Task: estimate the r2SCAN+D3(BJ) result for ordered Mg0.5Zn0.5O [P-6m2, no. 187] (4.5 GPa).
Answer: theoretical band gap 1.86 eV
When Mg0.5Zn0.5O (alloy) is measured, the band gap is 4.5 eV (film, metastable solid solution).

Q: What does TASK give for InPtHfLi [F-43m, no. 216]?
A: The electron band mass is 1.11 mₑ.

Q: What does PET-MAD-S 1.6+D3(BJ) (machine-learned potential) give for wurtzite zinc telluride [P6_3mc, no. 186] (+1.12% [0001]/[1-100] shear strain)?
A: The isotropic average of the lattice thermal conductivity tensor at 300 K is 27.88 W/(m·K), the lattice thermal conductivity perpendicular to the c axis at 300 K is 27.48 W/(m·K), the lattice thermal conductivity κL along c at 300 K is 28.68 W/(m·K) and the lattice thermal conductivity (κxx + κyy + κzz)/3 at 300 K with one isotope per element is 29.22 W/(m·K).
Experimentally, unstrained ZnTe (F-43m) has a thermal conductivity of 0.18 W/(cm K) (300 K, lattice part) and a thermal conductivity of 18 W/(m K) (300 K). Experimentally, unstrained ZnTe (cubic, F-43m) has a thermal conductivity of 0.18 W/(cm K) (300 K).

Q: What does GGA-PBEsol give for ordered Na0.5Li0.5CaSb0.25As0.25P0.5 [Pm, no. 6]?
A: The orientationally averaged effective hole mass (harmonic average) is 1.036 mₑ, the arithmetic mean of the Voigt and Reuss shear moduli is 18.64 GPa, the Young's modulus (Voigt–Reuss–Hill average) is 47.82 GPa, the highest Γ-point phonon frequency of the simulation cell is 331.1 cm-1, the ΔE_mix vs. Pm NaLiCa2AsP and Pm NaLiCa2SbP is 1.674 meV/atom and the ν_VRH is 0.283.

Q: What does HSE give for PbSnCl4 [P-1, no. 2]?
A: The theoretical band gap is 3.80 eV.

Q: What does r²SCAN give for CuLa3Ge3 [Imm2, no. 44] (ε_biax = -3% in the (001) plane)?
A: The lattice constant a is 4.066 angstrom, the lattice constant b is 4.334 angstrom, the unit-cell parameter c is 19.04 angstrom, the crystallographic density Dx is 6.910 g/cc, the nearest-neighbor distance averaged over all atoms is 2.727 angstrom and the shortest bond length from Ge to its first coordination sphere is 2.378 angstrom.

Task: estimate the r²SCAN result for BaZnO2 [Cmcm] (at 5 GPa).
Answer: volumetric strain -4.373 %

Q: What does LDA give for NiLaO3 [R-3c, no. 167]?
A: The density of states within about 0.4 eV of the Fermi energy is 0.447 states/eV per atom and the maximum local spin moment is 0.000 μB.

Q: What does PET-OMat-S (machine-learned potential) give for Cd2HgSeTe2 [Cm] (+1.12% shear strain between [001] and [010])?
A: The frequency of the lowest Γ-point optical mode (negative values denote imaginary frequencies) is 26.95 cm-1.

Q: What does PBEsol+D3 give for TlNa2KBr4 [P2/m, no. 10]?
A: The highest Γ-point phonon frequency of the simulation cell is 184.0 cm-1.

Task: estimate the vdW-DF2 result for SrZn4Pd [P-6m2].
Answer: density of states within about 0.4 eV of the Fermi energy 0.487 states/eV per atom, highest Γ-point phonon frequency of the simulation cell 158.8 cm-1 and ΔE_mix vs. P6/mmm SrZn5 and P6/mmm SrPd5 -117.8 meV/atom

Q: What does GGA-PBEsol give for MoNbN2 [Pnnm, no. 58]?
A: The bulk modulus B is 356 GPa.

Task: estimate the r²SCAN result for ordered Mg0.75Cd0.25Te [P-4m2, no. 115] (remark: without LO-TO splitting).
Answer: highest-frequency Γ mode without LO–TO splitting 282 cm-1

Task: estimate the r²SCAN result for SnBa2F8 [C2/m, no. 12].
Answer: static k value 6.5

Task: estimate the OFR2 result for ordered Cd0.8Zn0.2Se [R-3m, no. 166] (constrained to the Mg4ZnSe5 lattice).
Answer: density of states within about 0.2 eV of the Fermi energy 0.258 states/eV per atom

Q: What does r2SCAN+rVV10 give for Al3GaSc2N6 [P3m1, no. 156]?
A: The electron band mass is 0.53 mₑ.

Task: estimate the r²SCAN result for ZnYCsSe3 [Cmcm, no. 63].
Answer: ΔEf -1.67 eV per atom

Q: What does GGA-PBEsol give for CdZnPbBeS4 [I-4, no. 82]?
A: The volume is 21.5 Å³ per atom.

Task: estimate the GGA-PBEsol result for Si3Ge [C2/m] (remark: without LO-TO splitting).
Answer: highest-frequency Γ mode without LO–TO splitting 492 cm-1
Experimentally, Si0.75Ge0.25 (diamond-type random alloy, Fd-3m) has a highest zone-centre phonon of 502 cm⁻¹ (film, 300 K, Raman scattering).

Q: What does r²SCAN give for dicopper telluride [P4_32_12, no. 96]?
A: The theoretical band gap is 0.27 eV.
As measured, Cu2Te (phase not stated) has an optical gap of 1.04 eV (approximate, optical).

Task: estimate the GGA-PBEsol result for magnesium diazide [Fddd, no. 70] (remark: without LO-TO splitting).
Answer: highest-frequency Γ mode without LO–TO splitting 2248 cm-1

Task: estimate the EV93 result for ordered Ga0.625Al0.375Sb [P3m1, no. 156].
Answer: theoretical Eg^dir 0.575 eV

Task: estimate the HSE12 result for ordered PbS0.2Te0.8 [C2/m, no. 12].
Answer: theoretical band gap 1.24 eV

Task: estimate the r²SCAN result for Au2LiSi [Fm-3m, no. 225].
Answer: theoretical band gap 0.00 eV

Task: estimate the r2SCANh result for MgZnSn2As4 [I-4] (on the lattice of MgCdSn2As4).
Answer: theoretical Eg^dir 0.709 eV

Q: What does GGA-PBEsol give for CuAuCo2 [P4/mmm, no. 123]?
A: The ΔEf is 0.21 eV per atom.

Q: What does AM05 give for β-MoSi2 [P6222] (+3.6% shear strain between [1-100] and [0001])?
A: The E_strain is 8.042 meV/atom and the shear stress is 5.421 GPa.

Q: What does GGA-PBEsol give for TaIr2Cu [I4/mmm] (-1.6% biaxial strain in the (001) plane)?
A: The volume is 14.1 Å³ per atom.

Q: What does r2SCAN+rVV10 give for MnMgC2O6 [R-3, no. 148] (ε_biax = -1.5% in the (10-10) plane)?
A: The maximum local spin moment is 4.441 μB.

Task: estimate the r²SCAN result for Mg2ZnCdTe4 [Pm] (-1.2% biaxial strain in the (001) plane).
Answer: E_strain 1.924 meV/atom and average in-plane stress (tensile positive) -0.786 GPa

Q: What does MACE-MPA-0 (machine-learned potential) give for strontium aluminum tantalate [P4/mmm, no. 123]?
A: The ΔEf is -3.17 eV per atom.

Task: estimate the HSE result for Nb3TiTa2 [R-3m, no. 166].
Answer: single-crystal elastic constant C33 259.5 GPa, single-crystal elastic constant C44 56.91 GPa, ν_VRH 0.348, longitudinal wave velocity of the polycrystalline aggregate 5.013 km s⁻¹, transverse sound velocity vt of the polycrystalline aggregate 2.418 km s⁻¹ and θD^el 308.8 K